At the DFT-PBE level, A-La2O3 (-1% uniaxial strain along [1-100]) (remark: doubtful) shows a mean electron effective mass of 1.49 electron masses. At the PW91 level, a two-dimensional crystal of S2V shows a work function of 5.42 eV. According to vdW-DF2, Al2N3Sc in P3m1 (+4.5% uniaxial strain along [1-100], other dimensions held) has a hole mass (harmonic mean over directions) of 2.849 m_e. At the DFT-PBEsol level, InAl5N6 in R3 shows a formation energy of -1.24 eV per atom. According to DFT-PBE, BaCaAsI in Pmm2 has a volume of 47.0 Å³ per atom. Experimentally, MnB (Pnma) at ambient pressure has a volume of 8.58 Å³/atom (diffraction). According to DFT-PBEsol, FeB-type MnB in Pnma (at 3 GPa) has a volume of 8.0 Å³ per atom. At the DFT-PBEsol level, sillimanite (Al2O5Si) (+0.8% biaxial strain in the (100) plane) shows a mean electron effective mass of 0.41 electron masses. At the PET-OMat-S (machine-learned potential) level, N6Ti3VW2 in Amm2 shows a volume of 9.6 Å³ per atom. When CdSb (Pbca) is measured, the volume is 28.46 Å³/atom (diffraction). At the DFT-r2SCAN level, CdSb in P4/mmm shows a volume of 27.9 Å³ per atom. According to DFT-r2SCAN, HfTiVN3 in P3m1 (at 8 GPa) has a lattice constant a of 3.039 Å, a lattice constant c of 7.274 Å, a density of 9.115 g/cm³, a mean distance to the nearest neighbour of 2.115 Å, a shortest distance from Hf to its first shell of neighbours of 2.168 Å and a longest distance from Hf to its first shell of neighbours of 2.193 Å. At the DFT (LDA) level, MoReS3Se in P3m1 shows a density of states within about 0.2 eV of the Fermi level of 0.605 states/eV per atom and a largest spin moment on one atom of 0.000 μB. According to LDA (VWN), ordered Sn0.5Ge0.5O2 in I41/a has a calculated band gap of 1.16 eV. According to DFT-r2SCAN, As2Fe2K in I4/mmm (+1% uniaxial strain along [100], other dimensions held) has a density of states within about 0.2 eV of the Fermi level of 0.627 states/eV per atom, a spin polarisation near the Fermi level of -32.98 % and a largest spin moment on one atom of 1.354 μB. Experimentally, MnGe (P213) has a = 4.797 Å (cubic B20 (FeSi type), single crystal X-ray diffraction). At the DFT-PBEsol level, MnGe in P213 shows a lattice constant a of 4.683 Å, a density of 8.249 g/cm³ and a mean distance to the nearest neighbour of 2.387 Å. At the DFT-PBEsol level, CSi7 in P-43m shows a volume of 17.2 Å³ per atom. According to DFT-PBEsol, AlIn2Sb3 in P-3m1 has a density of states within about 0.2 eV of the Fermi level of 0.577 states/eV per atom. At the DFT-PBEsol level, Al4N5Y in R-3m shows a mean electron effective mass of 0.47 electron masses. When MnSi (P213) is measured, the saturation moment per atom is 0.2 μB (cubic B20, single crystal, SQUID magnetometry). According to DFT-PBE, B20 MnSi in P213 has a net magnetic moment of 0.47 μB per atom. At the DFT (LDA) level, Ge3SSeTe in P3m1 (remark: doubtful) shows a hole mass (harmonic mean over directions) of 0.125 m_e. At the DFT-r2SCAN level, CNNbZr in R3m shows a volume of 11.7 Å³ per atom. According to PBE+D3, GeSi3O8 in P312 (P312 order with 38% unlike pairs) (remark: doubtful: it includes the strain energy of another functional's geometry) has an energy relative to the P3 order of -0.465 meV/atom. According to DFT-r2SCAN, Cu3S2Se2V in Cmm2 (-1.2% biaxial strain in the (010) plane) has a hole mass (harmonic mean over directions) of 0.617 m_e, an energy relative to the unstrained cell of 1.827 meV/atom and a mean in-plane stress, positive in tension of -1.045 GPa. According to MACE-MPA-0 (machine-learned potential), Na2TaNbO6 in Fm-3m has a volume of 12.8 Å³ per atom. At the DFT-PBE level, AsEuFe2P in I4mm (-0.8% uniaxial strain along [100]) shows a largest spin moment on one atom of 6.493 μB, an energy relative to the unstrained cell of 0.522 meV/atom and a uniaxial stress, positive in tension of -1.317 GPa. According to PBE+D3(BJ), GeO2Sn2 in I-4m2 has a formation energy of -0.49 eV per atom. At the r2SCAN+D3(BJ) level, ordered W0.25Mo0.75S2 in Pmm2 (+0.75% biaxial strain in the (010) plane) shows a hole mass (harmonic mean over directions) of 0.678 m_e, an energy relative to the unstrained cell of 1.694 meV/atom and a mean in-plane stress, positive in tension of 2.181 GPa. According to revPBE, B1 NZr (+1.5% uniaxial strain along [001], other dimensions held) has a density of states within about 0.2 eV of the Fermi level of 0.350 states/eV per atom, a mean Fermi velocity of 9.743 10⁵ m/s, an energy relative to the unstrained cell of 4.085 meV/atom and a uniaxial stress, positive in tension of 6.973 GPa. According to DFT-PBE, CoGePt3Si3 in Pm (-0.75% uniaxial strain along [100]) has a longest distance from Ge to its first shell of neighbours of 2.683 Å and a mean transverse strain of 0.270 %. At the DFT-PBE level, Ca2AuN in Fm-3m (at 5 GPa) (remark: doubtful: the gap is so narrow that the bands may be inverted) shows a mean electron effective mass of 0.13 electron masses. At the DFT (LDA) level, a sheet of InGa5Te6 (-1.2% biaxial strain in its plane) shows a calculated band gap of 1.47 eV. According to DFT-HSE06, Au3NbSe4 in P-43m has a calculated band gap of 1.25 eV. According to PBE+D3(BJ), NaBiS2 in R-3m (-1% biaxial strain in the (0001) plane) has a volume of 22.9 Å³ per atom.